Computed values

| Crystal | Symmetry | Case | Functional | Remark | Result | experiment |
|---|---|---|---|---|---|---|
| cubic perovskite BaMoO3 | Pm-3m | Ag dopant on a Mo site, on 1 of 8 sublattice sites | r²SCAN+rVV10 | - | density of electronic states g(E) within roughly 0.4 eV on either side of the Fermi level 0.412 states/eV per atom | - |
| MnAuSb | F-43m | - | DFT-LDA | - | density of electronic states g(E) within roughly 0.4 eV on either side of the Fermi level 0.709 states/eV per atom; spin polarisation in the vicinity of the Fermi level -60.11 %; maximum spin magnetic moment on a single atom 3.918 μ_B; magnetocrystalline anisotropy per atom (positive favours an easy axis over an easy plane) 0.000 meV atom⁻¹; MAE per unit volume (positive for easy-axis anisotropy) 0.000 MJ/m³; orbital magnetic moment μL of the most magnetic species 0.031 μ_B | ordered moment = 4.2 μB (for Mn) |
| HfNb2VN4 | P3m1 | neutral Hf-on-Nb antisite (site 1 of 2), 32-atom cell | HSE | - | density of electronic states g(E) within roughly 0.4 eV on either side of the Fermi level 0.215 states/eV per atom | - |
| U4Te3O4 | I4/mmm | N dopant on an O site, doped with 12.5% nitrogen | GGA-PBEsol | - | density of electronic states g(E) within roughly 0.4 eV on either side of the Fermi level 1.744 states/eV per atom; spin polarisation in the vicinity of the Fermi level 93.04 %; total spin moment ms of the cell 18.9 μ_B; maximum spin magnetic moment on a single atom 1.885 μ_B | - |
| Mn2FePd3Ni6 | Amm2 | neutral Mn vacancy (next to 7 Ni and 5 Pd), 24-atom cell | HSE | - | density of electronic states g(E) within roughly 0.4 eV on either side of the Fermi level 0.328 states/eV per atom; spin polarisation in the vicinity of the Fermi level -29.72 %; total spin moment ms of the cell 30.39 μ_B; maximum spin magnetic moment on a single atom 4.165 μ_B | - |
| Ca5Ag2Al | Fmmm | neutral Al vacancy, 32-atom cell | rev-vdW-DF2 | - | density of electronic states g(E) within roughly 0.4 eV on either side of the Fermi level 0.710 states/eV per atom | - |
| Ca2Rh3NiGa4 | P-4m2 | neutral Ga on the Rh site (4-fold site), supercell of 30 atoms | GGA-PBEsol | - | density of electronic states g(E) within roughly 0.4 eV on either side of the Fermi level 0.479 states/eV per atom | - |
| Sn2Ge5 | P-1 | neutral Ge on the Sn site (next to 3 Ge and 1 Sn), supercell of 28 atoms | HSE | - | density of electronic states g(E) within roughly 0.4 eV on either side of the Fermi level 0.034 states/eV per atom | - |
| Ta4MoSSe9 | Cm | Bi dopant on a Se site (site 9 of 9), on 1 of 27 sublattice sites | r²SCAN | - | density of electronic states g(E) within roughly 0.4 eV on either side of the Fermi level 0.633 states/eV per atom | - |
| Ba2SrPd4Sn3 | P-4m2 | neutral Pd vacancy (site 2 of 3), 30-atom cell | SG4 | - | density of electronic states g(E) within roughly 0.4 eV on either side of the Fermi level 0.629 states/eV per atom | - |
| SrAuIn2Ge | I4mm | Hf dopant on a Sr site, on 1 of 5 sublattice sites | GGA-PBEsol | - | density of electronic states g(E) within roughly 0.4 eV on either side of the Fermi level 0.388 states/eV per atom | - |
| A15 Nb3Ir | - | Li dopant on an Ir site, on 1 of 8 sublattice sites | GGA-PBEsol | - | density of electronic states g(E) within roughly 0.4 eV on either side of the Fermi level 0.806 states/eV per atom | - |
| TiTaGe | I4/mmm | - | r²SCAN-L | - | density of electronic states g(E) within roughly 0.4 eV on either side of the Fermi level 0.622 states/eV per atom | - |
| Y4Co4InGa | P4/m | - | PBEsol+SOC | - | density of electronic states g(E) within roughly 0.4 eV on either side of the Fermi level 0.947 states/eV per atom; maximum spin magnetic moment on a single atom 0.444 μ_B; largest orbital moment magnitude on any atom 0.037 μ_B | - |
| Mo4Cr | I4/m | neutral Mo vacancy, 25-atom cell | DFT-LDA | - | density of electronic states g(E) within roughly 0.4 eV on either side of the Fermi level 0.727 states/eV per atom | - |
| ScAgSn | P63mc | Sb dopant on a Sn site, on 1 of 12 sublattice sites | HISS | - | density of electronic states g(E) within roughly 0.4 eV on either side of the Fermi level 0.231 states/eV per atom | - |
| Mo2CSi | P-6m2 | - | HSE | - | density of electronic states g(E) within roughly 0.4 eV on either side of the Fermi level 0.344 states/eV per atom | - |
| Ta4NbCN4 | P3m1 | - | vdW-DF-cx | - | density of electronic states g(E) within roughly 0.4 eV on either side of the Fermi level 0.321 states/eV per atom | - |
| SrCuSi3 | I4mm | Ge dopant on a Si site (5-fold site), on 1 of 27 sublattice sites | GGA-PBEsol | - | density of electronic states g(E) within roughly 0.4 eV on either side of the Fermi level 0.229 states/eV per atom | - |
| Co7Ni2 | P-31m | neutral Ni vacancy, supercell of 27 atoms | HSE | doubtful: the cells may be in different spin or electronic states, so their differences needn't come from the stated change | density of electronic states g(E) within roughly 0.4 eV on either side of the Fermi level 0.266 states/eV per atom; spin polarisation in the vicinity of the Fermi level -36.89 %; total spin moment ms of the cell 45.16 μ_B; maximum spin magnetic moment on a single atom 2.144 μ_B | - |
| Cr3Al4 | I4/mmm | - | rVV10 | - | density of electronic states g(E) within roughly 0.4 eV on either side of the Fermi level 0.551 states/eV per atom; spin polarisation in the vicinity of the Fermi level -5.74 %; maximum spin magnetic moment on a single atom 1.898 μ_B | - |
| Sr3Zn6Al3Si2Ge | C2 | - | r²SCAN | - | density of electronic states g(E) within roughly 0.4 eV on either side of the Fermi level 0.213 states/eV per atom; E_mix (ref. SrZn2AlSi and SrZn2AlGe, both Imm2) 0.390 meV atom⁻¹ | - |
| fluorite-type AuIn2 | - | Lu dopant on an In site, on 1 of 16 sublattice sites | PBEsol+U+SOC | - | density of electronic states g(E) within roughly 0.4 eV on either side of the Fermi level 0.354 states/eV per atom | - |
| K3ScTa2O9 | P-3m1 | neutral O vacancy (next to 2 Ta), supercell of 30 atoms | r²SCAN | - | density of electronic states g(E) within roughly 0.4 eV on either side of the Fermi level 0.348 states/eV per atom | - |
| AuSnSb | P213 | - | DFT-LDA | - | density of electronic states g(E) within roughly 0.4 eV on either side of the Fermi level 0.433 states/eV per atom | - |
| WMo3P6As2 | Cm | O dopant on a P site (site 2 of 6), on 1 of 18 sublattice sites | AM05+U | - | density of electronic states g(E) within roughly 0.4 eV on either side of the Fermi level 0.201 states/eV per atom | - |
| Pt4NiCu11 | Fmmm | - | HSE12s | - | density of electronic states g(E) within roughly 0.4 eV on either side of the Fermi level 0.296 states/eV per atom | - |
| La6As3TeSe2 | P-1 | neutral As vacancy (site 2 of 2), supercell of 36 atoms | HSE | - | density of electronic states g(E) within roughly 0.4 eV on either side of the Fermi level 0.369 states/eV per atom | - |
| Ru2NiCuAl2 | P4mm | - | BEEF-vdW | - | density of electronic states g(E) within roughly 0.4 eV on either side of the Fermi level 0.905 states/eV per atom | - |
| TiPtPd | Pnma | Zr substituting for Ti, 1 in 8 | HSE | - | density of electronic states g(E) within roughly 0.4 eV on either side of the Fermi level 0.420 states/eV per atom | - |
| CaYS2 | P63/mmc | - | mBEEF | - | density of electronic states g(E) within roughly 0.4 eV on either side of the Fermi level 0.341 states/eV per atom | - |
| Ti4W4C5 | R3m | - | DFT-LDA | - | density of electronic states g(E) within roughly 0.4 eV on either side of the Fermi level 0.473 states/eV per atom | - |